Calculated properties

ZrBe₂SiN₄ [I4̄2m, no. 121] by r²SCAN -> magnetic moment 0.0 μ_B/atom
PbK₄O₄ [P1̄, no. 2] by r²SCAN -> density ρ 3.79 g/cm3, energy above the lowest-energy combination of other phases -62 meV atom⁻¹, cohesive energy 3.36 eV per atom
CaMgO2 [R-3m] by r2SCAN+rVV10 -> calculated band gap 5.0 eV
K2MnO2 [Immm] by r²SCAN -> maximum local magnetic moment 2.61 μB, μ0M 0.00 T, magnetic energy difference ΔE = E_other − EFM (lowest-energy other order) -39.7 meV per magnetic atom
rhombohedral WLaN₃ by HSE06 -> calculated band gap 1.9 eV [experiment: band gap 1.2 eV (powder)]
Lu₃Zn₃Ge₂TaO₁₄ [P321, no. 150] by HSE06 -> magnetic moment 0.0 μ_B/atom
RuTcI4Cl2 [C2/m] by r2SCAN+rVV10 -> volume 31 Å³/atom
ZnYAsTe [P3m1, no. 156] by r2SCAN+rVV10 -> magnetic moment 0.0 μ_B/atom
Sn₄AgNa₄ [I4₁/a, no. 88] by r²SCAN -> volume 26 Å³/atom
hexagonal NiMnSi by r²SCAN -> volume 12 Å³/atom
PtPd₂Li₂O₇ [C2/m, no. 12] by r²SCAN -> Bader charge on O -0.91 e
CsLuSiS4 [P21] by HSEsol -> magnetic moment 0.0 μ_B/atom
Cu₄La₂O₇ [C2/m, no. 12] by r2SCAN+rVV10 -> volume 14 Å³/atom
FeSbSe3 [R3m] by r2SCAN+rVV10 -> volume 26 Å³/atom
Pd₂LaP₂ [I4/mmm, no. 139] by r²SCAN -> density ρ 7.79 g/cm3, cohesive energy 4.87 eV per atom, DOS at the Fermi level 0.29 per eV per atom
Cr₃Fe₃O₈ [R3̄m, no. 166] by r2SCAN+U -> density ρ 5.06 g/cm3, energy above the lowest-energy combination of other phases 23 meV atom⁻¹
LuNaRb₂Cl₆ [Fm3̄m, no. 225] by PBE -> magnetic moment 0.0 μ_B/atom
LiAuF6 [R-3] by r2SCAN+rVV10 -> calculated band gap 2.6 eV
Ge₃Te₂Se [P3m1, no. 156] by PBE -> volume 27 Å³/atom
MgZn(CN2)2 [C2/m] by HSE06 -> calculated band gap 4.1 eV
Ga₂EuSe₄ [Cccm, no. 66] by r2SCAN+U, with Eu²⁺ and U = 5 eV -> Eg (r2SCAN+U, 4f electrons included) 1.83 eV
Sr₃As₂O₈ [R3̄m, no. 166] by PBE -> volume 18 Å³/atom
Ag₂SrBaAs₂ [P3̄m1, no. 164] by PBE -> density ρ 6.09 g/cm3, energy above the lowest-energy combination of other phases -1 meV atom⁻¹, cohesive energy 3.22 eV per atom, DOS at the Fermi level 0.004 per eV per atom
WCsOF₅ [I4mm, no. 107] by HSE06+D3 -> magnetic moment 0.0 μ_B/atom